Compound  Symmetry  System  Functional  Remark  Atomic volume [A^3/atom]  experimental value
CBrN  Pmmn  biaxial ε_∥ = +1.6%, (010) plane  PET-OMat-S+D3(BJ) (machine-learned potential)  -  22.4  -
Zr2Sn  I4/mmm  -  PBEsol  -  22.1  -
Ti4B2SnPb  P2/m  -  PBEsol  -  16.0  -
In6TaVO8  Pmm2  biaxial ε_∥ = -0.8%, (001) plane  PBEsol  -  18.5  -
BaSrTiS4  I4mm  -  SevenNet-l3i5 (machine-learned potential)  -  25.0  -
MgZn2Hg2Te5  Imm2  -  r²SCAN  -  32.3  -
AgNCO  R3m  -  HSE06  -  16.1  -
half-Heusler TiCoSb  -  -  SCAN  -  16.4  -
KCO2H  Cmcm  +1% biaxial strain in the (100) plane  HSE06  -  14.5  -
Ti4CoNi3  P-1  P-1 order with 50% unlike pairs  PBEsol  -  13.1  -
body-centered cubic Pd  -  -  PBEsol  -  14.7  Pd (Fm-3m): volume = 14.71 Å³/atom (diffraction)
Ba2PtCu  R3m  biaxial ε_∥ = -1.5%, (0001) plane  PBEsol  -  34.5  -
Y3CoZn2  P4/mmm  -  r²SCAN  -  21.6  -
CoPtIr2Si4  Pm  -  MACE-MPA-0 (machine-learned potential)  -  14.1  -
C10H6Tl2F4N4  C2/m  3 GPa  r2SCAN+D3(BJ)  -  10.6  -
BaAl2NbO6  I-42m  at 4 GPa  r²SCAN  -  10.4  -
SrMgPd2Hg  I-4m2  -  r2SCAN+SOC  -  22.2  -
Cu2AlBS4  Fmm2  -  r²SCAN  -  16.1  -
TaWCo3Cu  R3m  -  SOGGA11  -  13.0  -
C12Cl8N4S2  C2/m  2 GPa  rVV10  -  15.0  -
thortveitite-type Sc2Si2O7  -  10 GPa  r²SCAN  -  11.0  Sc2Si2O7 (C2/m) at ambient pressure: volume = 11.47 Å³/atom (diffraction)
TaO2  I41/a  -  PBEsol  -  11.6  volume = 11.31 Å³/atom (diffraction)
TaCo2Cu  Fm-3m  -  r²SCAN  -  12.2  -
AcLaTl2Te3Se  C2/m  biaxial ε_∥ = +1%, (001) plane  PBEsol  -  36.4  -
Ba2Ga3Al4Ge  P-4m2  biaxial ε_∥ = +4.5%, (001) plane  PBEsol  -  23.3  -
SnCdSe2  P3m1  -  MACE-MPA-0 (machine-learned potential)  -  33.6  -
HfZr2TaSe8  P2/m  uniaxially strained by +0.8% along [100]  r2SCAN+D3(BJ)  -  24.5  -
MoPd4Ni3  I4/mmm  6 GPa  PET-OMat-S (machine-learned potential)  -  13.2  -
FrTlMnF5  Pmmm  -  HSE06  -  21.7  -
PbTa5C3Ge3  P3m1  -  MACE-MPA-0 (machine-learned potential)  doubtful: it relaxed to a cell whose proportions differ from the given one's by over 8%  18.1  -
Au4In  I4/m  -  BEEF-vdW  -  19.4  -
RuPd8  I4/mmm  -  r2SCAN+D3(BJ)-ATM  -  14.8  -